DFT results

When Fe₂Sb₂Tm in No. 129 is calculated with PBE, the cell length a is 4.276 Å and the c lattice constant is 10.67 Å. When O₇Sc₃Ta in No. 20 ((010) plane strained biaxially by -0.8%) is calculated with PBEsol, the cell length a is 7.147 Å, the length of lattice vector b is 10.04 Å, the c lattice constant is 7.008 Å, the density is 5.653 g/cm3, the mean nearest-neighbour distance is 2.013 Å and the shortest Sc–X distance (X in the first shell) is 2.051 Å. We ran PBEsol on As₂MgO₆ in No. 136 and found that its frequency of the lowest Γ-point optical mode (negative values denote imaginary frequencies) is 94.08 cm^-1. We ran MACE-MPA-0 (machine-learned potential) on akimotoite (MgSiO3) in R-3 (+1.5% biaxial strain in the (0001) plane) (remark: without LO-TO splitting) and found that its maximum zone-center phonon frequency (no LO-TO splitting) is 736 cm^-1. Experiment gives unstrained MgSiO3 (R-3) a highest zone-centre phonon of 802 cm⁻¹ (powder, 293 K, Raman spectroscopy). When CoPd in No. 166 is calculated with r2SCAN (remark: not the ground state), the electronic density of states near the Fermi level (within about 0.4 eV) is 1.233 states/eV per atom and the highest spin magnetic moment among all atomic sites is 2.094 μ_B. In the lab, CoPd (phase not stated) shows an ordered moment of 2 μB (for Co, neutron diffraction). When AgMo in No. 129 is calculated with LDA, the average volume per atom is 15.8 A^3/atom. We ran vdW-DF2 on CdMgSe₂ in No. 156 and found that its average volume per atom is 30.5 A^3/atom. We ran r2SCAN on Si₆TaTiV in No. 3 ((001) plane strained biaxially by -2%) and found that its cell length a is 4.569 Å, its length of lattice vector b is 6.350 Å, its c lattice constant is 4.692 Å, its density is 6.248 g/cm3, its mean nearest-neighbour distance is 2.473 Å and its shortest Ta–X distance (X in the first shell) is 2.554 Å. When Mg₃O₄Zn in No. 123 is calculated with rigid-ion Morse (force field), the elastic-constant Debye temperature TD is 754.0 K. We ran LDA on B2Al5As5Sb2 in R3m and found that its orientationally averaged effective hole mass (harmonic average) is 0.295 m_e. We ran PBEsol on Ge₉Si₃Sn₄ in No. 156 (+3% [0001] uniaxial strain) and found that its cell length a is 4.109 Å, its c lattice constant is 27.94 Å, its density is 4.929 g/cm3, its mean nearest-neighbour distance is 2.510 Å, its shortest Si–X distance (X in the first shell) is 2.441 Å and its d_max from Si to its first coordination shell is 2.567 Å. When Pt3PdSi4 in Pmc21 (-1.5% uniaxial strain along [100], other dimensions held) is calculated with PBE, the electronic density of states near the Fermi level (within about 0.4 eV) is 0.250 states/eV per atom.